Calculated properties

When As2O3 (P21/c) is measured, the volume is 15.41 Å³/atom (diffraction). Within rev-vdW-DF2, As2O3 (arsenic trioxide) (R3m, No. 160) (remark: doubtful: it relaxed to a cell whose proportions differ from the given one's by over 8%) is found to have a volume of 17.8 Å³ per atom.

Cu2SiS3 (Cmc2_1, No. 36) (-3% biaxial strain parallel to (001)) was studied in HSE06, where its longest distance from Si to its first shell of neighbours equals 2.244 Å and its strain normal to the (001) plane equals 1.824 %.

Within LDA, Ru4AlSn3 (Im-3m) (remark: doubtful: it includes the strain energy of another functional's geometry) is found to have a formation energy of -0.22 eV per atom.

the Nb-Cu-Ag compound NbCuAg (P6_3/mmc, No. 194) was studied in rVV10, where its density of states within about 0.2 eV of the Fermi level equals 0.367 states/eV per atom.

Within r²SCAN, AgSbTe (C2/c, No. 15) is found to have a mean electron effective mass of 0.20 electron masses.

rubidium gold chloride (Rb2AuCl) (Fm-3m, No. 225) was studied in rSCAN, where its calculated band gap equals 3.65 eV.

In experiments on BN (cubic, F-43m), the hole mobility is 500 cm²/(V s) (5e+18 carriers per cm³, Hall mobility, p-type). In experiments on BN (zincblende, F-43m), the electron mobility is 200 cm²/(V s) (n-type, highest achieved, donor density 6e16 cm-3). Within PBEsol on HSE06 bands + SOC, rhombohedral boron nitride is found to have an electron mobility at 300 K (mean over directions) of 257.8 cm²/(V s), an electron mobility at 300 K (in the basal plane) of 304.3 cm²/(V s), an electron mobility at 300 K (along c) of 164.8 cm²/(V s), an electron mobility at 300 K (in the strained plane, on average) of 304.3 cm²/(V s), an electron mobility at 300 K (normal to the strained plane) of 164.8 cm²/(V s) and a hole mobility at 300 K (mean over directions) of 142.4 cm²/(V s).

Within r²SCAN, yttrium indium nitride (Y3InN) (Pm-3m, No. 221) (under biaxial strain of +2.25% in the (001) plane, other dimensions fixed) is found to have a mean distance to the nearest neighbour of 2.634 Å, a shortest distance from Y to its first shell of neighbours of 2.405 Å and a longest distance from Y to its first shell of neighbours of 2.459 Å.

ZrVGe (I4/mmm) was studied in HSE06 (remark: without LO-TO splitting), where its highest zone-center phonon frequency equals 296 cm⁻¹.

Within PBEsol, BaSrNI (P-6m2, No. 187) is found to have a shear modulus (Hill average) of 22.54 GPa, a Young's modulus (Hill average) of 57.61 GPa, an elastic constant C11 of 71.25 GPa, an elastic constant C12 of 30.89 GPa and an elastic constant C13 of 25.35 GPa.

Within r²SCAN, cobalt zinc antimonide (CoZnSb) (F-43m, No. 216) is found to have a density of states within about 0.2 eV of the Fermi level of 0.694 states/eV per atom, a mean Fermi velocity of 5.722 10⁵ m/s, a Drude plasma energy (mean over directions) of 6.166 eV and a resistivity times mean free path, ρλ (mean over directions) of 7.870 10⁻¹⁶ Ω m².

Ca2Zn2GeSn (P-6m2, No. 187) (with the lattice vectors of Sr2Zn2GeSn) was studied in SCAN+rVV10, where its density of states within about 0.2 eV of the Fermi level equals 0.305 states/eV per atom.

Within PBEsol, the Zr-Cu-Ga compound ZrCuGa (F-43m, No. 216) is found to have a density of states within about 0.2 eV of the Fermi level of 0.073 states/eV per atom, a shear modulus (Hill average) of 64.94 GPa, a Young's modulus (Hill average) of 166.1 GPa, an elastic constant C11 of 213.8 GPa, an elastic constant C12 of 80.70 GPa and an elastic constant C44 of 63.88 GPa.

TlCl2Br (Cm) (at 4.5 GPa) was studied in rev-vdW-DF2, where its calculated band gap equals 1.17 eV.

Within LDA, vanadium titanium silicide (VTiSi) (I4/mmm, No. 139) (remark: doubtful: it includes the strain energy of another functional's geometry) is found to have a formation energy of -0.44 eV per atom.

Within r²SCAN, MoGeO2 (C2/m, No. 12) (-2% biaxial strain parallel to (010)) is found to have a volume of 11.4 Å³ per atom.